Calculated properties

Q: What does TASK give for Ta<sub>2</sub>MgO<sub>5</sub> [Cmcm, no. 63]?
A: The DOS near E<sub>F</sub> (about ±0.4 eV) is 0.101 states/eV per atom.

Q: What does r²SCAN give for Co4Mn3Fe [Im-3m]?
A: The DOS near E<sub>F</sub> (about ±0.4 eV) is 0.689 states/eV per atom, the DOS spin polarization near E<sub>F</sub> is 48.33 %, the highest zone-center phonon frequency of the computed cell is 321.0 cm^-1, the maximum spin magnetic moment on a single atom is 3.072 μB and the mixing enthalpy with respect to Pm-3m CoFe and Pm-3m CoMn is -11.14 meV/atom.

Task: estimate the WC result for AlZrHf [Pm, no. 6].
Answer: DOS near E<sub>F</sub> (about ±0.4 eV) 0.795 states/eV per atom

Q: What does optB88-vdW give for AgSrF<sub>4</sub> [I4/mcm, no. 140] (at the lattice parameters of CaAgF<sub>4</sub>)?
A: The DOS near E<sub>F</sub> (about ±0.4 eV) is 0.456 states/eV per atom.

Q: What does r²SCAN give for AlB2-type TiB<sub>2</sub> [P6/mmm, no. 191]?
A: The DOS near E<sub>F</sub> (about ±0.4 eV) is 0.135 states/eV per atom, the directionally averaged bare plasma frequency is 3.705 eV, the basal-plane Drude plasma energy ħω_p is 3.797 eV, the (ρλ)_avg over directions is 22.78 10⁻¹⁶ Ω m², the product of resistivity and electron mean free path in the ab plane is 20.92 10⁻¹⁶ Ω m² and the product of resistivity and electron mean free path along the c direction is 27.70 10⁻¹⁶ Ω m².

Experimentally, Al (Fm-3m) has a plasma energy of 14.98 eV, a plasma energy of 12.5 eV (Drude fit to optical data) and a product of resistivity and mean free path of 7.6 10⁻¹⁶ Ω m² (single crystal, by Fuchs' model, residual resistivity against thickness).
Task: estimate the r²SCAN result for hcp Al [P6<sub>3</sub>/mmc, no. 194].
Answer: DOS near E<sub>F</sub> (about ±0.4 eV) 0.380 states/eV per atom, directionally averaged bare plasma frequency 12.70 eV, basal-plane Drude plasma energy ħω_p 12.32 eV, c-axis Drude plasma frequency 13.43 eV, (ρλ)_avg over directions 4.989 10⁻¹⁶ Ω m² and product of resistivity and electron mean free path in the ab plane 5.267 10⁻¹⁶ Ω m²

Q: What does LDA give for Ru<sub>2</sub>CaS<sub>5</sub>O [Cm, no. 8]?
A: The DOS near E<sub>F</sub> (about ±0.4 eV) is 0.453 states/eV per atom.

Q: What does MS0 give for Cu3Au-type Cu<sub>3</sub>Pt?
A: The DOS near E<sub>F</sub> (about ±0.4 eV) is 0.503 states/eV per atom.

Q: What does HSE06 give for MgLiSc<sub>4</sub> [P-1, no. 2] (remark: doubtful: the cells may differ in a second way, such as a distortion that only some of them made, so their differences needn't come from the stated change)?
A: The DOS near E<sub>F</sub> (about ±0.4 eV) is 0.852 states/eV per atom and the highest zone-center phonon frequency of the computed cell is 357.6 cm^-1.

Task: estimate the PBEsol result for Ga<sub>3</sub>Rh<sub>3</sub>WV<sub>2</sub>Ti<sub>3</sub> [Imm2, no. 44].
Answer: DOS near E<sub>F</sub> (about ±0.4 eV) 0.640 states/eV per atom, DOS spin polarization near E<sub>F</sub> -5.71 %, G<sub>Hill</sub> 80.72 GPa, Young's modulus (Voigt–Reuss–Hill average) 211.7 GPa, highest zone-center phonon frequency of the computed cell 285.0 cm^-1 and maximum spin magnetic moment on a single atom 2.261 μB

Q: What does PBEsol give for Ga<sub>7</sub>P<sub>3</sub>Bi<sub>3</sub>Sb [R3m, no. 160]?
A: The DOS near E<sub>F</sub> (about ±0.4 eV) is 0.141 states/eV per atom.

Task: estimate the r2SCAN+D3(BJ) result for Bi<sub>2</sub>Sr<sub>2</sub>Se<sub>7</sub> [Imma, no. 74].
Answer: DOS near E<sub>F</sub> (about ±0.4 eV) 0.283 states/eV per atom

Task: estimate the HSE03 result for AlZr<sub>2</sub>B<sub>6</sub> [R-3m, no. 166].
Answer: DOS near E<sub>F</sub> (about ±0.4 eV) 0.140 states/eV per atom

Task: estimate the vdW-DF3-opt2 result for Cd<sub>2</sub>ZnAl<sub>3</sub>La<sub>6</sub> [Cmmm, no. 65].
Answer: DOS near E<sub>F</sub> (about ±0.4 eV) 0.820 states/eV per atom

Task: estimate the PBEsol result for MnRu<sub>2</sub>Nb [Fm-3m, no. 225] (remark: doubtful: the average over energy may be far from the value at the Fermi level itself, and can even change the other way).
Answer: DOS near E<sub>F</sub> (about ±0.4 eV) 0.707 states/eV per atom

Task: estimate the LDA result for GaIr<sub>2</sub>Zr [I4/mmm, no. 139].
Answer: DOS near E<sub>F</sub> (about ±0.4 eV) 0.266 states/eV per atom

Q: What does PBEsol give for In<sub>2</sub>Mg<sub>3</sub>AgLa [P-4m2, no. 115]?
A: The DOS near E<sub>F</sub> (about ±0.4 eV) is 0.481 states/eV per atom, the G<sub>Hill</sub> is 32.37 GPa, the Young's modulus (Voigt–Reuss–Hill average) is 80.36 GPa, the highest zone-center phonon frequency of the computed cell is 238.2 cm^-1, the mixing enthalpy with respect to P4/mmm LaAgIn<sub>5</sub> and P4/mmm LaAgMg<sub>5</sub> is -89.61 meV/atom and the Poisson's ratio (Hill) is 0.241.

Q: What does WC give for Ag<sub>2</sub>Nb [P6/mmm, no. 191]?
A: The DOS near E<sub>F</sub> (about ±0.4 eV) is 0.413 states/eV per atom.

Q: What does HSE06 give for Co4Si3Ge5 [P-43m]?
A: The DOS near E<sub>F</sub> (about ±0.4 eV) is 0.289 states/eV per atom.

Task: estimate the mBEEF result for TaNbPd4 [C2/m].
Answer: DOS near E<sub>F</sub> (about ±0.4 eV) 0.589 states/eV per atom and mixing enthalpy with respect to Immm TaPd<sub>2</sub> and Immm NbPd<sub>2</sub> 1.105 meV/atom

Task: estimate the r²SCAN result for Ag<sub>6</sub>Mg<sub>4</sub>SrBa [P6/mmm, no. 191] ((10-10) biaxial strain, ε = +3%).
Answer: DOS near E<sub>F</sub> (about ±0.4 eV) 0.446 states/eV per atom and direction-averaged in-plane stress σ<sub>ip</sub> (positive for tension) 2.550 GPa

Task: estimate the rSCAN result for HfPtZn [P-62m].
Answer: DOS near E<sub>F</sub> (about ±0.4 eV) 0.554 states/eV per atom

Q: What does BEEF-vdW give for Ga<sub>4</sub>Mg<sub>4</sub>P<sub>3</sub>N [I4mm, no. 107]?
A: The DOS near E<sub>F</sub> (about ±0.4 eV) is 0.262 states/eV per atom.

Q: What does PBEsol give for In<sub>4</sub>GaAsN<sub>4</sub> [Cm, no. 8]?
A: The DOS near E<sub>F</sub> (about ±0.4 eV) is 0.098 states/eV per atom, the highest zone-center phonon frequency of the computed cell is 589.0 cm^-1 and the mixing enthalpy with respect to Imm2 GaIn<sub>4</sub>N<sub>5</sub> and Imm2 GaIn<sub>4</sub>As<sub>5</sub> is 95.68 meV/atom.